Relaxed structures from a DFT study of Na on Si's site in HfSiO4 (I41/amd)

They can include metastable forms and reference structures, such as a clean host or a free molecule. Learned potentials proposed many of the starting structures, and made any amorphous part.

A periodic cell (Hf16NaO64Si15, charge -3), relaxed in DD-RSH-CAM:
96
Lattice="6.5812 -6.5812 5.9708 6.5812 6.5812 5.9708 -6.5812 -6.5812 5.9708" pbc="T T T"
O -1.214 -1.617 2.665
O 1.214 -1.617 2.665
Si 0 -1.635 3.717
Hf 3.227 1.644 3.831
O 3.292 -2.849 4.161
O 3.32 -0.452 4.155
O 0 -2.862 4.78
O -0.002 -0.482 4.843
Hf 0 -4.937 5.225
Si 3.293 -1.645 5.225
O -4.456 -4.938 5.609
O 4.457 -4.936 5.609
O -2.076 -4.936 5.669
O 2.076 -4.937 5.669
O 4.53 1.644 5.689
O 2.117 1.649 5.838
O 2.088 -1.645 6.289
O 4.485 -1.62 6.296
Hf 6.581 -1.708 6.617
Hf 6.581 5 6.62
Si -3.302 -4.937 6.733
Si 3.303 -4.937 6.733
Hf 0 -1.645 6.691
O 6.58 -6.278 6.792
O 6.586 -3.591 6.788
Si 3.358 1.645 6.799
O 0 -6.135 7.111
O 0 -3.739 7.111
O 6.582 0.441 7.152
O 6.582 2.849 7.152
O -3.318 -6.151 7.785
O 3.32 -6.151 7.785
O -3.322 -3.724 7.785
O 3.32 -3.723 7.785
O 3.372 0.428 7.854
O 3.374 2.861 7.856
Hf -3.311 -8.207 8.21
Hf 3.311 -8.207 8.21
Si 0 -4.937 8.207
Na 6.579 -4.929 8.21
Hf 3.311 -1.667 8.21
Si 6.582 1.645 8.214
O -1.217 -8.144 8.564
O 1.217 -8.144 8.565
O -1.217 -1.728 8.566
O 1.217 -1.729 8.566
O 5.368 -1.676 8.635
O 7.795 -1.675 8.635
O -1.204 -4.937 9.268
O 1.204 -4.937 9.268
O 5.384 1.644 9.309
O 7.779 1.644 9.309
Si 0 -8.16 9.62
O 5.237 -4.939 9.631
O 7.925 -4.947 9.63
Si 0 -1.713 9.622
Si 6.582 -1.659 9.687
Hf 3.289 1.644 9.73
Hf 9.874 1.644 9.731
Hf 3.353 -4.937 9.802
O 3.29 -9.43 10.132
O 3.264 -7.033 10.125
O 3.263 -2.841 10.125
O 9.897 -2.841 10.125
O 3.29 -0.444 10.131
O 9.874 -0.444 10.132
O -0.002 -9.401 10.58
O 0.001 -0.472 10.583
O 0 -6.988 10.732
O 0 -2.885 10.732
O 6.583 -2.814 10.81
O 6.581 -0.433 10.751
Hf 0.001 -11.518 11.22
Si 3.289 -8.225 11.196
Hf 0 -4.936 11.195
Hf 6.581 -4.939 11.171
Si 3.289 -1.648 11.195
Si 9.874 -1.648 11.196
O 2.052 -4.937 11.659
O 4.465 -4.937 11.81
O 2.096 -8.199 12.266
O 4.493 -8.227 12.261
O 2.096 -1.672 12.266
O 11.067 -1.674 12.266
O 4.494 -1.648 12.259
O 8.67 -1.647 12.26
Hf 6.582 -1.648 12.661
Si 3.223 -4.937 12.77
O 6.583 -6.17 13.141
O 6.581 -3.703 13.141
O 3.207 -6.153 13.826
O 3.207 -3.72 13.826
Hf 3.27 -8.248 14.181
Si 6.581 -4.937 14.181
O 5.347 -4.938 15.22
O 7.815 -4.936 15.221

A periodic cell (Hf16NaO64Si15, charge +1, net moment 2 μB), relaxed in DD-RSH-CAM with forces of up to 0.20 eV/Å left:
96
Lattice="6.5812 -6.5812 5.9708 6.5812 6.5812 5.9708 -6.5812 -6.5812 5.9708" pbc="T T T"
O -1.221 -1.645 2.664
O 1.18 -1.621 2.665
Si -0.022 -1.62 3.749
Hf 3.251 1.597 3.87
O 3.282 -2.876 4.16
O 3.279 -0.474 4.172
O -0.005 -2.845 4.813
O -0.077 -0.446 4.853
Hf 0.005 -4.931 5.243
Si 3.257 -1.669 5.239
O 4.44 -5.041 5.574
O -2.106 -4.952 5.663
O -4.554 -4.931 5.74
O 2.059 -4.925 5.682
O 4.546 1.631 5.716
O 2.16 1.637 5.858
O 2.06 -1.677 6.325
O 4.454 -1.562 6.306
Si 3.298 -4.956 6.713
O 6.191 -3.543 6.697
Hf -0.027 -1.653 6.723
Hf 6.516 -1.472 6.681
Hf 6.557 4.879 6.743
Si -3.287 -4.969 6.755
Si 3.396 1.641 6.842
O -0.034 -6.139 7.14
O 6.411 -6.106 7.085
O -0.047 -3.73 7.144
O 6.589 0.5 7.163
O 6.575 2.867 7.163
O -3.3 -6.165 7.824
O 3.276 -6.135 7.828
O 3.362 -3.763 7.818
O -3.324 -3.745 7.819
O 3.373 0.435 7.898
O 3.384 2.856 7.886
Na 7.677 -3.937 8.008
O 5.906 -5.522 8.113
Hf -3.303 -8.234 8.218
Hf 3.278 -8.236 8.231
Si -0.067 -4.936 8.21
Hf 3.276 -1.644 8.23
Si 6.587 1.683 8.255
O -1.216 -8.201 8.619
O 1.196 -8.179 8.62
O 1.197 -1.662 8.648
O 7.746 -1.74 8.605
O 5.358 -1.632 8.622
O -1.214 -1.635 8.651
O -1.223 -4.936 9.318
O 1.158 -4.921 9.283
O 5.395 1.655 9.334
O 7.807 1.659 9.296
O 7.866 -5.051 9.645
Si -0.01 -8.192 9.681
Hf 3.122 -4.945 9.695
Si 6.551 -1.666 9.709
Si -0.004 -1.644 9.72
Hf 9.87 1.636 9.679
Hf 3.301 1.646 9.767
O 3.258 -7.018 10.134
O 3.264 -2.864 10.118
O 9.868 -2.861 10.144
O 9.821 -0.456 10.097
O 3.258 -9.43 10.158
O 3.255 -0.45 10.16
O 0.015 -9.418 10.718
O -0.015 -6.984 10.769
O -0.012 -2.852 10.796
O 6.514 -2.893 10.753
O 0.006 -0.455 10.815
O 6.595 -0.458 10.777
Hf -0.051 -11.528 11.104
Si 3.253 -8.223 11.22
Hf -0.02 -4.897 11.202
Si 3.265 -1.666 11.213
Si 9.851 -1.65 11.201
Hf 6.768 -4.965 11.279
O 4.517 -4.946 11.451
O 2.087 -4.933 11.606
O 2.041 -8.22 12.289
O 4.46 -8.24 12.296
O 2.06 -1.668 12.291
O 4.479 -1.653 12.273
O 8.652 -1.659 12.281
O 11.06 -1.635 12.276
Si 3.363 -4.936 12.623
Hf 6.559 -1.647 12.686
O 6.612 -6.157 13.143
O 6.611 -3.717 13.132
O 3.337 -6.141 13.713
O 3.347 -3.743 13.718
Hf 3.306 -8.215 14.192
Si 6.612 -4.932 14.182
O 5.389 -4.948 15.237
O 7.803 -4.942 15.271

A periodic cell (Hf16NaO64Si15, charge -2, net moment 1 μB), relaxed in HSE06 with forces of up to 0.19 eV/Å left:
96
Lattice="6.5812 -6.5812 5.9708 6.5812 6.5812 5.9708 -6.5812 -6.5812 5.9708" pbc="T T T"
O -1.196 -1.619 2.643
O 1.198 -1.619 2.643
Si 0.001 -1.645 3.737
Hf 3.215 1.65 3.813
O 3.308 -0.446 4.149
O 3.279 -2.852 4.154
O 0.001 -2.876 4.787
O 0.001 -0.47 4.836
Hf 0 -4.941 5.239
Si 3.288 -1.644 5.229
O -4.48 -4.918 5.598
O 4.482 -4.918 5.598
O -2.076 -4.937 5.667
O 2.078 -4.937 5.667
O 4.541 1.643 5.684
O 2.108 1.649 5.803
O 2.079 -1.642 6.303
O 4.497 -1.631 6.294
O 6.583 -6.396 6.582
Si -3.314 -4.929 6.725
Si 3.316 -4.929 6.725
Hf 6.582 -1.753 6.66
Hf 0 -1.629 6.711
Hf 6.583 4.762 6.714
O 6.582 -3.667 6.835
Si 3.351 1.643 6.785
O 0.001 -6.13 7.112
O 0.001 -3.716 7.125
O 6.582 0.374 7.151
O 6.582 2.775 7.176
O -3.355 -6.158 7.773
O 3.357 -6.158 7.773
O -3.306 -3.715 7.788
O 3.308 -3.715 7.787
O 3.359 0.422 7.849
O 3.377 2.867 7.847
Na 6.582 -5.205 8.139
Hf -3.295 -8.209 8.211
Hf 3.297 -8.209 8.213
Si 0.001 -4.926 8.211
Hf 3.308 -1.665 8.217
Si 6.582 1.554 8.237
O -1.222 -8.138 8.569
O 1.224 -8.139 8.568
O -1.216 -1.688 8.61
O 1.218 -1.688 8.61
O 5.363 -1.679 8.63
O 7.801 -1.68 8.63
O -1.21 -4.935 9.277
O 1.212 -4.935 9.277
O 5.376 1.608 9.318
O 7.788 1.608 9.318
Si 0.001 -8.135 9.618
O 5.253 -4.912 9.569
O 7.911 -4.913 9.569
Si 0.001 -1.674 9.669
Si 6.582 -1.665 9.687
Hf 3.293 1.642 9.727
Hf 9.871 1.642 9.725
Hf 3.368 -4.932 9.785
O 3.304 -9.433 10.124
O 3.275 -7.027 10.12
O 3.26 -2.846 10.123
O 9.905 -2.846 10.123
O 3.275 -0.435 10.139
O 9.889 -0.435 10.139
O 0.001 -9.38 10.599
O 0 -0.368 10.612
O 0.001 -6.987 10.747
O 0.001 -2.861 10.778
O 6.582 -2.814 10.816
O 6.582 -0.429 10.754
Hf 0.001 -11.387 11.126
Hf 6.582 -4.918 11.129
Si 3.295 -8.225 11.199
Hf 0.002 -4.979 11.179
Si 3.275 -1.651 11.2
Si 9.889 -1.651 11.201
O 2.042 -4.938 11.656
O 4.475 -4.932 11.775
O 2.086 -8.213 12.264
O 4.504 -8.223 12.274
O 2.067 -1.708 12.272
O 11.097 -1.708 12.273
O 4.486 -1.642 12.27
O 8.679 -1.642 12.27
Hf 6.582 -1.637 12.648
Si 3.232 -4.938 12.756
O 6.582 -6.165 13.126
O 6.583 -3.677 13.114
O 3.223 -6.159 13.82
O 3.206 -3.714 13.818
Si 6.582 -4.915 14.146
Hf 3.275 -8.247 14.186
O 5.348 -4.89 15.201
O 7.816 -4.89 15.2

A periodic cell (Hf16NaO64Si15, charge +1, net moment 2 μB), relaxed in HSE06 with forces of up to 0.57 eV/Å left:
96
Lattice="6.5812 -6.5812 5.9708 6.5812 6.5812 5.9708 -6.5812 -6.5812 5.9708" pbc="T T T"
O -1.222 -1.638 2.659
O 1.189 -1.616 2.667
Si -0.021 -1.623 3.752
Hf 3.254 1.594 3.858
O 3.289 -2.889 4.159
O 3.284 -0.474 4.164
O -0.002 -2.857 4.812
O -0.094 -0.446 4.861
Hf 0.007 -4.931 5.246
Si 3.255 -1.672 5.236
O 4.448 -5.065 5.569
O -4.561 -4.931 5.744
O -2.095 -4.947 5.659
O 2.056 -4.922 5.676
O 4.553 1.632 5.708
O 2.153 1.647 5.846
O 2.05 -1.678 6.324
O 4.453 -1.55 6.309
Si 3.301 -4.954 6.71
O 6.159 -3.547 6.719
Hf -0.028 -1.652 6.731
Hf 6.515 -1.494 6.683
Hf 6.562 4.881 6.746
Si -3.283 -4.969 6.754
Si 3.398 1.643 6.835
O -0.027 -6.147 7.14
O 6.412 -6.083 7.12
O -0.042 -3.723 7.145
O 6.591 0.49 7.155
O 6.582 2.875 7.163
O -3.286 -6.174 7.824
O 3.271 -6.14 7.829
O 3.37 -3.754 7.816
O -3.316 -3.743 7.829
O 3.368 0.431 7.895
O 3.389 2.866 7.879
Na 7.664 -3.93 8.027
O 5.88 -5.463 8.138
Hf -3.303 -8.237 8.218
Hf 3.283 -8.233 8.23
Si -0.061 -4.936 8.211
Hf 3.273 -1.643 8.227
Si 6.589 1.678 8.25
O -1.222 -8.203 8.613
O 1.209 -8.177 8.615
O 7.757 -1.727 8.602
O 5.351 -1.624 8.62
O 1.204 -1.654 8.653
O -1.216 -1.627 8.66
O -1.226 -4.934 9.321
O 1.172 -4.917 9.287
O 5.39 1.654 9.333
O 7.814 1.653 9.295
O 7.86 -5.099 9.63
Si -0.007 -8.18 9.676
Hf 3.137 -4.945 9.685
Si 6.552 -1.663 9.706
Si -0.001 -1.633 9.733
Hf 9.876 1.629 9.675
Hf 3.3 1.645 9.764
O 3.27 -7.011 10.133
O 3.272 -2.872 10.114
O 9.864 -2.87 10.143
O 9.814 -0.453 10.092
O 3.26 -9.436 10.152
O 3.26 -0.442 10.158
O 0.028 -9.423 10.705
O 6.52 -2.91 10.737
O -0.013 -6.98 10.771
O -0.008 -2.855 10.802
O 6.596 -0.453 10.78
O 0.013 -0.437 10.836
Hf -0.048 -11.499 11.116
Si 3.258 -8.224 11.22
Hf -0.009 -4.904 11.205
Si 3.269 -1.666 11.211
Si 9.853 -1.65 11.2
Hf 6.763 -4.973 11.267
O 4.535 -4.943 11.437
O 2.094 -4.932 11.602
O 4.47 -8.252 12.301
O 2.038 -8.225 12.29
O 2.058 -1.664 12.294
O 4.491 -1.659 12.271
O 8.647 -1.662 12.284
O 11.07 -1.627 12.276
Si 3.377 -4.938 12.617
Hf 6.562 -1.646 12.684
O 6.613 -6.16 13.141
O 6.611 -3.71 13.13
O 3.35 -6.149 13.71
O 3.355 -3.737 13.716
Hf 3.309 -8.217 14.193
Si 6.616 -4.931 14.187
O 5.383 -4.943 15.239
O 7.818 -4.937 15.272

A periodic cell (Hf16NaO64Si15, charge -1), relaxed in HSE06 with forces of up to 0.12 eV/Å left:
96
Lattice="6.5812 -6.5812 5.9708 6.5812 6.5812 5.9708 -6.5812 -6.5812 5.9708" pbc="T T T"
O -1.233 -1.639 2.651
O 1.218 -1.555 2.682
Hf 3.609 1.644 3.567
Si -0.024 -1.612 3.719
O 3.273 -2.835 4.135
O 3.39 -0.412 4.105
O 1.713 1.592 4.449
O -0.012 -2.852 4.775
O -0.049 -0.436 4.844
Hf 0 -4.939 5.183
Si 3.299 -1.614 5.194
O -4.483 -4.938 5.578
O -2.06 -4.94 5.648
O 2.067 -4.94 5.65
O 4.451 -4.935 5.608
O 4.429 1.636 5.561
O 1.877 1.811 5.851
O 2.07 -1.587 6.249
O 4.482 -1.624 6.286
Hf 6.566 -1.746 6.646
Hf 6.565 5.033 6.645
Si -3.306 -4.936 6.656
Si 3.297 -4.936 6.723
Hf -0.006 -1.646 6.688
Si 3.333 1.656 6.725
O 6.576 -6.232 6.936
O 6.588 -3.644 6.935
O 0.063 -6.147 7.084
O 0.063 -3.726 7.083
O 6.545 0.432 7.127
O 6.545 2.854 7.127
O 3.32 -6.154 7.778
O -3.359 -6.117 7.78
O -3.346 -3.752 7.776
O 3.313 -3.715 7.775
O 3.283 0.431 7.75
O 3.302 2.862 7.772
Si 0.177 -4.936 8.145
Hf -3.314 -8.243 8.195
Hf 3.301 -8.202 8.189
Hf 3.3 -1.666 8.185
Si 6.543 1.643 8.195
Na 7.195 -4.938 8.433
O 1.21 -8.19 8.57
O -1.228 -8.138 8.569
O -1.229 -1.73 8.571
O 1.21 -1.689 8.566
O 5.347 -1.658 8.623
O 7.798 -1.732 8.649
O -1.048 -4.937 9.216
O 1.323 -4.938 9.251
O 5.331 1.641 9.277
O 7.753 1.643 9.29
O 5.371 -4.932 9.536
Si -0.01 -8.181 9.643
Si -0.007 -1.695 9.643
Hf 3.418 -4.935 9.713
Si 6.559 -1.682 9.689
Hf 3.244 1.646 9.682
Hf 9.849 1.641 9.746
O 3.275 -9.442 10.099
O 3.285 -7.017 10.114
O 3.284 -2.855 10.115
O 9.943 -2.894 10.084
O 9.855 -0.465 10.107
O 3.273 -0.431 10.091
O -0.029 -9.415 10.651
O -0.005 -6.973 10.722
O -0.007 -2.903 10.721
O -0.016 -0.461 10.651
O 6.567 -0.444 10.746
O 6.551 -2.861 10.812
Si 3.279 -8.23 11.177
Hf 0.043 -4.938 11.216
Si 9.873 -1.684 11.169
Si 3.277 -1.639 11.174
Hf -0.04 -11.52 11.325
Hf 6.299 -4.934 11.3
O 2.006 -4.937 11.643
O 4.36 -4.942 11.753
O 8.652 -1.687 12.232
O 2.082 -8.208 12.262
O 4.484 -8.246 12.262
O 2.082 -1.662 12.261
O 11.064 -1.679 12.254
O 4.484 -1.621 12.257
Hf 6.575 -1.647 12.661
Si 3.137 -4.938 12.771
O 6.478 -6.161 13.157
O 6.435 -3.702 13.17
O 3.183 -6.157 13.815
O 3.184 -3.717 13.814
Hf 3.265 -8.212 14.167
Si 6.514 -4.935 14.23
O 7.792 -4.929 15.204
O 5.296 -4.949 15.273

A periodic cell (Hf16NaO64Si15, charge -1), relaxed in DD-RSH-CAM with forces of up to 0.24 eV/Å left:
96
Lattice="6.5812 -6.5812 5.9708 6.5812 6.5812 5.9708 -6.5812 -6.5812 5.9708" pbc="T T T"
O -1.21 -1.616 2.67
O 1.214 -1.623 2.673
Si 0 -1.639 3.725
Hf 3.195 1.631 3.814
O 3.343 -2.857 4.203
O 3.308 -0.459 4.165
O -0.004 -2.86 4.798
O 0 -0.489 4.836
Hf -0.003 -4.936 5.265
Si 3.319 -1.636 5.255
O -4.498 -4.967 5.612
O 4.49 -4.986 5.608
O -2.096 -4.949 5.674
O 2.091 -4.949 5.675
O 4.543 1.642 5.705
O 2.121 1.617 5.778
O 6.525 -3.221 5.985
O 2.106 -1.661 6.312
O 4.514 -1.548 6.342
Si -3.324 -4.959 6.731
Si 3.321 -4.96 6.73
Hf -0.004 -1.666 6.671
Hf 6.582 5.052 6.698
Si 3.344 1.636 6.784
O 6.585 -6.163 6.854
Hf 6.579 -1.326 6.873
O -0.005 -6.179 7.145
O -0.003 -3.773 7.13
O 6.58 0.598 7.201
O 6.58 2.956 7.172
O -3.306 -6.162 7.797
O 3.302 -6.16 7.798
O -3.373 -3.728 7.771
O 3.375 -3.727 7.766
O 3.378 0.426 7.855
O 3.334 2.85 7.853
Na 6.582 -4.371 7.997
Hf -3.312 -8.216 8.235
Hf 3.316 -8.215 8.231
Si -0.003 -4.975 8.223
Hf 3.273 -1.669 8.223
Si 6.58 1.813 8.273
O 1.211 -8.213 8.646
O -1.216 -1.754 8.572
O 1.211 -1.752 8.573
O 5.406 -1.703 8.638
O 7.758 -1.693 8.641
O -1.207 -8.234 8.67
O -1.203 -4.971 9.292
O 1.199 -4.972 9.291
O 5.378 1.708 9.333
O 7.782 1.708 9.334
O 5.28 -4.929 9.512
O 7.88 -4.922 9.513
Si -0.002 -1.799 9.613
Si 0.012 -8.189 9.69
Hf 3.291 1.641 9.732
Hf 9.87 1.64 9.734
Hf 3.383 -4.95 9.785
Si 6.581 -1.655 9.759
O 3.261 -7.041 10.139
O 3.275 -2.846 10.132
O 9.888 -2.846 10.131
O 3.311 -0.458 10.136
O 9.855 -0.458 10.131
O 3.252 -9.437 10.161
O 0.168 -9.634 10.563
O -0.006 -0.585 10.627
O -0.001 -2.926 10.736
O 6.58 -2.824 10.835
O 6.578 -0.42 10.768
O -0.01 -7.1 10.852
Hf 0.003 -11.803 11.077
Hf 6.579 -4.972 11.076
Si 3.253 -8.224 11.221
Hf -0.003 -4.888 11.169
Si 3.297 -1.657 11.216
Si 9.868 -1.655 11.213
O 4.456 -4.952 11.748
O 2.034 -4.942 11.678
O 2.051 -8.157 12.304
O 4.464 -8.242 12.282
O 2.088 -1.651 12.273
O 4.497 -1.662 12.297
O 8.665 -1.659 12.289
O 11.074 -1.651 12.273
Hf 6.582 -1.691 12.705
Si 3.234 -4.942 12.755
O 6.568 -6.215 13.091
O 6.588 -3.729 13.158
O 3.207 -6.156 13.823
O 3.242 -3.732 13.828
Si 6.582 -5.001 14.129
Hf 3.305 -8.252 14.193
O 7.808 -5.077 15.187
O 5.364 -5.035 15.202

A periodic cell (Hf16NaO64Si15, charge -2, net moment 1 μB), relaxed in DD-RSH-CAM with forces of up to 0.12 eV/Å left:
96
Lattice="6.5812 -6.5812 5.9708 6.5812 6.5812 5.9708 -6.5812 -6.5812 5.9708" pbc="T T T"
O -1.193 -1.625 2.643
O 1.194 -1.625 2.643
Si 0.001 -1.648 3.731
Hf 3.22 1.648 3.825
O 3.281 -2.847 4.155
O 3.308 -0.454 4.15
O 0 -2.872 4.782
O 0 -0.482 4.833
Hf 0.002 -4.942 5.239
Si 3.287 -1.646 5.228
O -4.474 -4.922 5.596
O 4.476 -4.922 5.598
O -2.083 -4.938 5.666
O 2.084 -4.938 5.667
O 4.543 1.643 5.691
O 2.128 1.646 5.806
O 2.086 -1.644 6.301
O 4.491 -1.631 6.289
O 6.584 -6.368 6.642
Hf 6.581 -1.737 6.649
Si -3.315 -4.931 6.724
Si 3.316 -4.931 6.724
Hf 0.002 -1.633 6.711
Hf 6.581 4.764 6.691
O 6.583 -3.648 6.806
Si 3.359 1.642 6.79
O 0.001 -6.126 7.112
O 0.001 -3.724 7.124
O 6.582 0.395 7.15
O 6.582 2.787 7.18
O -3.355 -6.154 7.769
O 3.357 -6.154 7.769
O -3.311 -3.722 7.782
O 3.313 -3.721 7.782
O 3.379 2.859 7.849
O 3.363 0.428 7.851
Na 6.582 -5.122 8.149
Hf -3.3 -8.208 8.21
Hf 3.302 -8.208 8.207
Si 0.001 -4.928 8.208
Hf 3.309 -1.669 8.215
Si 6.582 1.566 8.235
O -1.215 -8.147 8.563
O 1.217 -8.147 8.563
O -1.209 -1.683 8.609
O 1.211 -1.683 8.61
O 5.369 -1.678 8.631
O 7.795 -1.678 8.63
O -1.203 -4.938 9.272
O 1.205 -4.938 9.273
O 5.383 1.61 9.316
O 7.781 1.61 9.315
Si 0.001 -8.14 9.611
O 5.252 -4.92 9.589
O 7.912 -4.92 9.589
Si 0.001 -1.664 9.672
Si 6.582 -1.663 9.685
Hf 3.297 1.64 9.726
Hf 9.868 1.64 9.729
Hf 3.363 -4.933 9.794
O 3.302 -9.428 10.126
O 3.275 -7.036 10.121
O 3.262 -2.841 10.124
O 9.902 -2.841 10.124
O 3.277 -0.443 10.14
O 9.888 -0.442 10.139
O 0.001 -9.376 10.59
O 0.001 -6.992 10.732
O 0.001 -0.41 10.661
O 0.001 -2.865 10.77
O 6.582 -2.809 10.811
O 6.582 -0.436 10.753
Hf 0.001 -11.392 11.122
Hf 6.583 -4.924 11.138
Si 3.296 -8.227 11.199
Hf 0 -4.98 11.168
Si 3.276 -1.651 11.199
Si 9.888 -1.651 11.198
O 2.04 -4.938 11.662
O 4.455 -4.935 11.776
O 2.093 -8.212 12.26
O 4.497 -8.225 12.273
O 2.073 -1.705 12.266
O 11.092 -1.704 12.266
O 4.479 -1.644 12.267
O 8.686 -1.644 12.266
Hf 6.583 -1.639 12.644
Si 3.224 -4.939 12.76
O 6.582 -6.159 13.125
O 6.582 -3.692 13.109
O 3.22 -6.152 13.822
O 3.204 -3.724 13.82
Si 6.582 -4.919 14.145
Hf 3.274 -8.25 14.188
O 5.359 -4.899 15.204
O 7.804 -4.898 15.205

A periodic cell (Hf16NaO64Si15, atomic moments summing to 0.9 μB), relaxed in r2SCAN with forces of up to 0.57 eV/Å left:
96
Lattice="6.5812 -6.5812 5.9708 6.5812 6.5812 5.9708 -6.5812 -6.5812 5.9708" pbc="T T T"
O -1.234 -1.719 2.661
O 1.189 -1.606 2.669
Si -0.031 -1.623 3.753
Hf 3.27 1.585 3.869
O 3.263 -2.89 4.136
O 3.309 -0.473 4.162
O 0.004 -2.864 4.817
O -0.116 -0.457 4.886
Hf -0.001 -4.927 5.228
Si 3.239 -1.679 5.228
O 4.436 -5.019 5.575
O -4.557 -4.934 5.731
O -2.095 -4.928 5.661
O 2.04 -4.926 5.67
O 4.554 1.637 5.696
O 2.147 1.663 5.863
O 2.031 -1.665 6.317
O 4.437 -1.592 6.303
Hf 6.502 -1.649 6.595
Si 3.287 -4.943 6.709
Hf 6.562 4.883 6.736
Si -3.293 -4.959 6.757
O 6.238 -3.569 6.803
Hf -0.03 -1.641 6.75
Si 3.402 1.646 6.836
O -0.036 -6.132 7.115
O -0.037 -3.702 7.148
O 6.583 0.441 7.131
O 6.376 -6.134 7.188
O 6.592 2.851 7.152
O -3.292 -6.175 7.821
O 3.281 -6.141 7.82
O -3.34 -3.735 7.836
O 3.325 -3.744 7.82
O 3.371 0.426 7.888
O 3.394 2.871 7.881
Hf -3.306 -8.23 8.209
Hf 3.286 -8.237 8.214
Si -0.06 -4.927 8.204
Na 7.615 -3.935 8.165
Hf 3.276 -1.634 8.224
Si 6.588 1.627 8.229
O 5.889 -5.707 8.345
O -1.231 -8.152 8.561
O 1.22 -8.108 8.561
O 7.772 -1.717 8.608
O 5.32 -1.62 8.633
O -1.227 -1.612 8.667
O 1.202 -1.624 8.662
O -1.232 -4.928 9.312
O 1.178 -4.924 9.28
O 5.386 1.635 9.328
O 7.819 1.632 9.284
Si -0.004 -8.129 9.616
O 7.879 -5.188 9.67
Hf 3.141 -4.942 9.669
Si 6.546 -1.66 9.684
Hf 9.883 1.628 9.673
Si -0.007 -1.59 9.754
Hf 3.283 1.644 9.765
O 3.251 -9.436 10.142
O 3.293 -7.005 10.117
O 3.258 -2.876 10.108
O 9.866 -2.881 10.136
O 9.828 -0.446 10.088
O 3.249 -0.433 10.157
O 0.028 -9.382 10.594
O -0.019 -6.953 10.737
O 6.534 -2.925 10.718
O -0.007 -2.848 10.801
O 6.592 -0.453 10.777
O -0.003 -0.404 10.874
Hf -0.069 -11.373 11.234
Si 3.266 -8.221 11.21
Hf 0.001 -4.917 11.217
Si 3.26 -1.665 11.203
Si 9.857 -1.653 11.19
Hf 6.765 -4.982 11.285
O 4.548 -4.938 11.425
O 2.1 -4.936 11.587
O 4.495 -1.662 12.249
O 4.476 -8.258 12.301
O 2.047 -8.211 12.277
O 2.057 -1.669 12.301
O 8.642 -1.663 12.262
O 11.069 -1.636 12.279
Si 3.383 -4.934 12.607
Hf 6.566 -1.635 12.657
O 6.602 -3.69 13.133
O 6.595 -6.144 13.154
O 3.361 -6.148 13.703
O 3.357 -3.727 13.706
Hf 3.293 -8.213 14.184
Si 6.611 -4.907 14.215
O 5.368 -4.915 15.257
O 7.831 -4.917 15.276

A periodic cell (Hf16NaO64Si15, charge -1), relaxed in DD-RSH-CAM with forces of up to 0.22 eV/Å left:
96
Lattice="6.5812 -6.5812 5.9708 6.5812 6.5812 5.9708 -6.5812 -6.5812 5.9708" pbc="T T T"
O -1.204 -1.625 2.647
O 1.22 -1.586 2.679
Si -0.008 -1.626 3.722
Hf 3.463 1.633 3.754
O 3.376 -0.444 4.139
O 3.304 -2.848 4.164
O 0 -2.858 4.781
O -0.052 -0.485 4.859
Hf 0.002 -4.94 5.219
Si 3.308 -1.631 5.219
O 4.454 -4.996 5.577
O -4.486 -4.923 5.62
O 4.52 1.642 5.649
O -2.08 -4.935 5.662
O 2.083 -4.943 5.658
O 2.062 1.67 5.747
O 2.093 -1.635 6.275
O 4.496 -1.562 6.298
Si -3.303 -4.949 6.711
Si 3.316 -4.949 6.717
O 6.365 -3.517 6.67
Hf -0.003 -1.663 6.685
Hf 6.574 -1.491 6.682
Si 3.314 1.65 6.741
Hf 6.584 5.054 6.664
O 6.598 -6.188 6.863
O 0.036 -6.156 7.114
O 0.034 -3.752 7.102
O 6.587 2.893 7.141
O 6.58 0.503 7.161
O -3.289 -6.142 7.797
O 3.32 -6.146 7.791
O -3.367 -3.757 7.807
O 3.356 -3.721 7.758
O 3.33 0.441 7.807
O 3.333 2.857 7.808
Hf -3.297 -8.226 8.21
Hf 3.315 -8.211 8.206
Si 0.089 -4.951 8.183
Na 6.917 -4.659 8.201
Hf 3.299 -1.656 8.2
Si 6.571 1.718 8.226
O -1.199 -8.199 8.61
O 1.219 -8.199 8.606
O -1.218 -1.74 8.573
O 1.215 -1.713 8.566
O 7.768 -1.732 8.605
O 5.379 -1.646 8.615
O -1.127 -4.942 9.248
O 1.262 -4.934 9.269
O 5.368 1.672 9.298
O 7.772 1.669 9.305
O 5.348 -4.915 9.538
Si 0.002 -1.728 9.621
Si 0.012 -8.212 9.674
Hf 3.428 -4.937 9.74
Si 6.574 -1.665 9.699
Hf 3.283 1.648 9.703
Hf 9.859 1.636 9.725
O 8.021 -5.125 9.772
O 3.282 -9.433 10.119
O 3.291 -7.026 10.127
O 9.907 -2.872 10.12
O 3.293 -2.843 10.116
O 9.843 -0.474 10.104
O 3.291 -0.438 10.12
O -0.009 -0.496 10.617
O 0.033 -9.445 10.695
O 0.007 -2.888 10.729
O 6.591 -0.439 10.748
O 0.005 -6.999 10.759
O 6.594 -2.84 10.799
Hf -0.022 -11.646 11.156
Si 3.279 -8.229 11.19
Hf 6.462 -4.959 11.229
Hf 0.059 -4.887 11.192
Si 9.874 -1.665 11.191
Si 3.296 -1.645 11.191
O 2.053 -4.936 11.655
O 4.444 -4.951 11.756
O 4.469 -8.26 12.276
O 2.073 -8.199 12.263
O 2.098 -1.654 12.265
O 8.672 -1.661 12.264
O 11.077 -1.654 12.253
O 4.502 -1.646 12.265
Hf 6.59 -1.661 12.679
Si 3.217 -4.94 12.758
O 6.544 -6.177 13.128
O 6.545 -3.728 13.135
O 3.209 -6.16 13.807
O 3.233 -3.728 13.814
Hf 3.285 -8.239 14.176
Si 6.566 -4.956 14.177
O 5.347 -4.971 15.229
O 7.795 -4.97 15.219
